According to r2SCAN, Ru2 Si1 [Pnma] has a density of states within about 0.4 eV of the Fermi energy of 0.728 states/eV per atom.
At the PET-MAD-S 1.6+D3(BJ) (machine-learned potential) level, Cd2 Te3 Zn1 [Cm] (Cm atomic arrangement) shows an aggregate shear-wave velocity VS of 1.663 km/s and a Debye temperature from elastic constants of 174.6 K.
At the Stillinger-Weber (force field) level, Cd1 Hg2 Se3 [P3m1] shows a stiffness matrix element C44 of 20.19 GPa, a VRH Poisson's ratio of 0.312, a longitudinal wave velocity of the polycrystalline aggregate of 3.330 km/s, an aggregate shear-wave velocity VS of 1.741 km/s and a Debye temperature from elastic constants of 191.0 K.
According to GW (G₀W₀@PBE), In1 Li1 O2 [P-6m2] (at 4 GPa, starting from the P3m1 structure) has a computed smallest valence-to-conduction band gap at the same k-point of 1.991 eV.
According to LDA, rock-salt YN [Fm-3m] ((001) in-plane biaxial strain of -1.6%) has a mean atomic volume of 13.6 Å3/atom. When unstrained YN (Fm-3m) is measured, the volume is 14.50 Å³/atom (diffraction).
At the PBEsol level, Pb3GeO5 [I4/mcm] shows a mean atomic volume of 15.1 Å3/atom. In experiments on Pb3GeO5 (P21), the volume is 16.69 Å³/atom (diffraction).
At the PBEsol level, a 2D sheet of S3 Se1 Sn2 shows a hole effective mass mh* harmonically averaged over directions of 0.443 m_e.
According to GFN1-xTB (tight binding), Ge1 Si5 [I-4m2] ((110) in-plane biaxial strain of -1%) has an E_strain of 1.823 meV per atom and a ⟨σ∥⟩ (tension positive) of -1.322 GPa.
According to PBEsol, Fe4 Pt1 [I4/mmm] has a mean atomic volume of 12.1 Å3/atom.
At the PBEsol level, Cd4 Pt1 [P4/nbm] shows a crystallographic density Dx of 10.26 g/cc, a mean nearest-neighbor separation of 2.735 Å, a lattice parameter a of 5.965 Å, a length of lattice vector c of 5.866 Å and an avg. NN distance at the Cd site (13 neighbors) of 3.205 Å.
According to PBE+D3(BJ), MgCdTe2 [P3m1] has a computed energy band gap of 1.54 eV.
According to revPBE+D3(BJ), In3GaSe2S2 [P3m1] (-1.5% biaxial strain in the (0001) plane) has a computed smallest valence-to-conduction band gap at the same k-point of 0.875 eV.
At the PBEsol level, Al1 Li1 Mn4 Se8 [F-43m] (remark: not the ground state) shows a mean atomic volume of 20.2 Å3/atom.
According to PBEsol, Ir1 K1 La1 O4 [I4mm] ((110) in-plane biaxial strain of -0.75%) has a density of states within about 0.2 eV of the Fermi energy of 0.518 states/eV per atom, an E_strain of 1.271 meV per atom and a ⟨σ∥⟩ (tension positive) of -1.911 GPa.
At the PBEsol level, gamma-CuTi-type TiAg (remark: doubtful) shows a density of states within about 0.2 eV of the Fermi energy of 0.496 states/eV per atom and a mean carrier speed at the Fermi energy of 3.607 10⁵ m/s.
According to r2SCAN, Al1 In1 Mg1 O4 [R3m] (-1% strain applied along the [1-100] axis) has an effective mass of electrons of 0.32 m_e.
At the PBEsol level, NiFe [P4/nmm] (+2% biaxial strain in the (110) plane, other dimensions held) shows a net magnetization of 1.60 μB/atom. Measurements on unstrained Fe0.5Ni0.5 (alloy, Fm-3m) find a saturation moment per atom of 1.69 μB (experimental value quoted from Swartzendruber et al.).
At the PBEsol level, Cr1 Mo3 N4 [P2/m] ((001) in-plane biaxial strain of +1%) (remark: doubtful) shows a density of states within about 0.2 eV of the Fermi energy of 0.528 states/eV per atom, an E_strain of 3.908 meV per atom and a ⟨σ∥⟩ (tension positive) of 6.891 GPa.
According to PET-MAD-S 1.6 (machine-learned potential), C1 W1 [P6_3mc] (in the WN lattice) has a stiffness matrix element C44 of 6.18 GPa and a VRH Poisson's ratio of 0.411. In the lab, unstrained C1 W1 (P-6m2) shows a Poisson's ratio of 0.22 (298 K).
According to PBEsol, FeCl2 [C2/m] (+3% biaxial strain in the (001) plane) (remark: not the ground state; doubtful) has a density of states within about 0.4 eV of the Fermi energy of 1.021 states/eV per atom.
At the PBEsol level, Cu1 In4 Ni1 [I422] (remark: doubtful: the k-mesh, or the interpolation on it, may be too coarse) shows a density of states within about 0.2 eV of the Fermi energy of 0.440 states/eV per atom.
At the SCAN level, MgHgZn2Te4 [P-4m2] shows an effective mass of electrons of 0.09 m_e.
At the PW91 level, Ce1 In5 Rh1 [P4/mmm] shows a density of states within about 0.2 eV of the Fermi energy of 1.174 states/eV per atom, a spin polarization near the Fermi level of 48.60 % and a maximum spin magnetic moment on a single atom of 0.555 μ_B. In the lab, it shows an ordered moment of 0.75 μB (for Ce).
At the HSE06@PBE level, O8 Si1 Sn1 Zn4 [I-4] shows a computed smallest valence-to-conduction band gap at the same k-point of 3.639 eV.